Computed values

| Crystal | Space group | System | experimental value | Theory | Remark | Result |
|---|---|---|---|---|---|---|
| V2TaGe6 | C222, #21 | - | - | r²SCAN+SOC | - | electronic density of states near the Fermi level (within about 0.2 eV) 0.470 states/eV per atom |
| Ge6SiC | P3m1, #156 | (0001) biaxial strain, ε = -2.4% | - | N12 | - | atomic volume 18.7 A^3/atom |
| Hf8Ni4As3P | Cm, #8 | - | - | LDA | doubtful: it includes the strain energy of another functional's geometry | formation energy from the elements -0.90 eV/atom |
| La2Fe2O3S2 | I4/mmm | - | - | PET-OMat-S (machine-learned potential) | - | atomic volume 16.9 A^3/atom |
| PuGa | I4/mmm | +2.25% uniaxial strain along [110], other dimensions held | - | PBEsol | - | electronic density of states near the Fermi level (within about 0.2 eV) 2.338 states/eV per atom; DOS spin polarization near EF 81.92 %; largest single-site spin moment (m_max) 5.268 μ_B; strain energy per atom 3.366 meV/atom; longitudinal stress in uniaxial tension (+) or compression (−) 2.522 GPa |
| C20H14N2O8 | P-1, #2 | pressure: 2 GPa | - | rVV10 | - | wavenumber of the lowest-lying optical phonon at the Brillouin zone centre (negative if imaginary) 53.31 cm^-1 |
| Bi2Ge2O7 | Fd-3m, #227 | uniaxial strain ε = +1.2% along [001] | - | r2SCAN | doubtful | mh* (harmonic average over directions) 2.582 mₑ |
| Mo2O2ICl7 | P1, #1 | (100) biaxial strain, ε = +0.75% | - | HSE06 | - | calculated bandgap energy 1.28 eV |
| tungsten (W) | Fd-3m, #227 | (001) biaxial strain, ε = +1.5% | unstrained W (Im-3m): band gap = 0 eV (a metal, no gap) | HSE06 | - | calculated bandgap energy 0.00 eV |
| LuIn3 | Pm-3m | - | Debye temperature = 151 K (single crystal, Grüneisen-Bloch fit to resistivity) | SevenNet-l3i5 (machine-learned potential) | - | aggregate compressional wave velocity VP 2.796 km/s; transverse sound velocity vt of the polycrystalline aggregate 1.149 km/s; Debye temperature ΘD from the average sound velocity 133.3 K |
| Na5InF8 | I-4, #82 | - | - | HSE06 | - | calculated bandgap energy 6.82 eV |
| Mn2MoN | R3m, #160 | - | - | PBEsol+DMFT | - | largest persistent d-electron local moment in the paramagnet 1.250 μ_B; maximum instantaneous local moment of a d shell 2.370 μ_B; quasi-particle mass in units of the bare band mass 2.120 |